compound & space group & system & experiment & theory & remark & result \\
\hline
GeSi2O6 & C222 & -2.25% uniaxial strain along [001] & - & PET-OMAD-S (machine-learned potential) & - & E(ε) − E(0) 1.705 meV atom⁻¹; σ (uniaxial, tension positive) -1.593 GPa \\
ZrGeO₄ & R3̄m & - & ZrGeO4 (I41/a): volume = 10.41 Å³/atom (diffraction) & PET-MAD-S 1.6 (machine-learned potential) & - & average volume per atom 25.4 Å³ per atom \\
PtS2 & P-3m1 & - & - & r2SCAN+rVV10 & doubtful: it relaxed to a cell whose proportions differ from the given one's by over 8% & frequency of the lowest Γ-point optical mode (negative values denote imaginary frequencies) 304.4 1/cm \\
BiOI & Pnma & - & BiOI (P4/nmm): volume = 24.34 Å³/atom (295 K, diffraction) & r2SCAN+rVV10 & - & average volume per atom 25.4 Å³ per atom \\
CuCdSe₂ & R3m & - & - & PET-OMat-S (machine-learned potential) & - & bulk modulus 52 GPa \\
LiSc & P4mm & - & - & r2SCAN+D3(BJ) & - & calculated E_g 0.00 eV \\
WMoSe₂Te₂ & P3m1 & under uniaxial strain of -2.4% in the [11̄00] direction & - & MACE-MPA-0+D3(BJ) (machine-learned potential) & - & frequency of the lowest Γ-point optical mode (negative values denote imaginary frequencies) 16.88 1/cm \\
ordered Si₀.₅Ge₀.₅ & Cm & under uniaxial strain of +0.8% in the [010] direction & - & DFT-PBE & - & cell parameter a 13.15 Å; lattice parameter b 3.998 Å; c 9.704 Å; theoretical density 3.769 g/cm^3; average distance from each atom to its closest neighbor 2.406 Å; shortest bond length from Ge to its first coordination sphere 2.430 Å \\
Ni₄MnGe₃ & I4/mmm & - & - & DFT-PBE & doubtful & theoretical density 8.568 g/cm^3; average distance from each atom to its closest neighbor 2.523 Å; cell parameter a 6.000 Å; c 5.465 Å; average of the 12 shortest interatomic distances from the Ge site 2.638 Å \\
defect chalcopyrite CdAl₂S₄ & I4̄ & at a pressure of 2 GPa & - & TASK & doubtful & harmonic mean of the directional hole effective masses 0.710 m₀ \\
HfSiC₂ & P3m1 & - & - & DFT-PBE & - & frequency of the lowest Γ-point optical mode (negative values denote imaginary frequencies) 31.87 1/cm \\
HfPtSe₄ & C2/m & -1.5% (100) biaxial strain & - & r2SCAN+D3(BJ) & - & average volume per atom 23.2 Å³ per atom \\